[r²SCAN+D4] TaIBr4 (C2/m): density ρ = 5.05 g/cm³, energy relative to competing phases = 6 meV per atom
[DFT-r2SCAN] CaPtZn (F-43m): density ρ = 7.46 g/cm³, cohesive energy = 3.69 eV atom⁻¹, total DOS at the Fermi energy = 0.41 per eV per atom
[DFT-r2SCAN] Mn2PdGe (P4/mmm): density ρ = 8.10 g/cm³, energy relative to competing phases = 61 meV per atom, cohesive energy = 3.91 eV atom⁻¹, total DOS at the Fermi energy = 0.54 per eV per atom
[DFT-HSE06] ordered MnSe0.5S0.5 (R-3m): V/N = 19 Å³ per atom
[r²SCAN+D4] ordered W0.5Mo0.5Te2 (P-3m1): net magnetic moment μ = 0.0 μ_B/atom
[DFT-r2SCAN] Mg6Ni7Al16 (Fm-3m): net magnetic moment μ = 0.0 μ_B/atom
[DFT-r2SCAN] cubic PbVO3: enthalpy of formation = -2.1 eV atom⁻¹
[DFT-r2SCAN] Al4CO4 (aluminum tetraoxycarbide) (Cc): V/N = 12 Å³ per atom [experiment: Al4CO4 (Cmc21): volume 12.46 Å³/atom (diffraction)]
[DFT-r2SCAN] NiBe9 (R-3m): enthalpy of formation = -0.1 eV atom⁻¹
[DFT-r2SCAN] Li2BaTe2 (P-3m1): density ρ = 4.27 g/cm³, energy relative to competing phases = 19 meV per atom, cohesive energy = 3.49 eV atom⁻¹
[DFT-r2SCAN] RbCaCl2F (P4/mmm): enthalpy of formation = -3.0 eV atom⁻¹
[r²SCAN+D4] CNCl (Pmmn): net magnetic moment μ = 0.0 μ_B/atom
[r²SCAN+U] VReF6 (P4/m): largest local moment = 2.07 μ_B, magnetization = 0.00 T, min(E_non-FM) − E_FM = -131.4 meV per magnetic atom
[r²SCAN+U] Ni3Os2O8 (P1): enthalpy of formation = -1.2 eV atom⁻¹
[an optimally tuned hybrid] BPS4 (boron thiophosphate) (I-4): calculated E_g = 4.0 eV [experiment: BPS4 (alloy, Ibam): band gap 3.3 eV (UV-vis-NIR spectroscopy)]
[r²SCAN+rVV10] Ta8W3Re5Se2 (P4mm): density ρ = 16.84 g/cm³, cohesive energy = 8.04 eV atom⁻¹, total DOS at the Fermi energy = 0.473 per eV per atom
[DFT-r2SCAN] V4Zn2O (P4/mmm): enthalpy of formation = -0.6 eV atom⁻¹
[vdW-DF3-opt2] NaGaS2 (I-42d): calculated direct gap E_g^dir = 2.49 eV
[DFT-r2SCAN] TiAuGa (P63/mmc): density ρ = 10.60 g/cm³, energy relative to competing phases = 3 meV per atom, cohesive energy = 4.11 eV atom⁻¹, total DOS at the Fermi energy = 0.54 per eV per atom
[DFT-r2SCAN] NaEu2SbO6 (R3): enthalpy of formation = -2.4 eV atom⁻¹
[DFT-PBE] La2Lu2Hf3O12 (P-1): V/N = 14 Å³ per atom
[DFT-HSE06] Li2SiO3 (lithium metasilicate) (C2/c): calculated direct gap E_g^dir = 7.64 eV
[DFT-r2SCAN] CsAsTeO6 (P4122): net magnetic moment μ = 0.0 μ_B/atom
[r²SCAN+rVV10] ordered La2Mg0.5Zn0.5Si2 (P4/m): net magnetic moment μ = 0.0 μ_B/atom
[DFT-r2SCAN] La2GdAs2 (P-3m1): density ρ = 6.05 g/cm³, cohesive energy = 4.88 eV atom⁻¹, total DOS at the Fermi energy = 0.60 per eV per atom
[mBJ] Li3ZnInSi2 (Pmm2): mBJ-calculated energy gap E_g = 0.23 eV
[DFT-r2SCAN] LuHg2F7 (Fd-3m): enthalpy of formation = -2.5 eV atom⁻¹
[DFT-r2SCAN] CrH2IO6 (P1): largest local moment = 2.35 μ_B, magnetization = 0.00 T, min(E_non-FM) − E_FM = -6 meV per magnetic atom
[r²SCAN+U] Ba3Fe4CrO12 (C2): net magnetic moment μ = 0.0 μ_B/atom
[DFT-r2SCAN] Pb2TiTcO6 (Pc): V/N = 13 Å³ per atom
[DFT-PBE] AgBiCr4O14 (I4): net magnetic moment μ = 0.0 μ_B/atom
[DD-r²SCANH with spin-orbit coupling] Cs2AgScF6 (Fm-3m): calculated E_g = 8.3 eV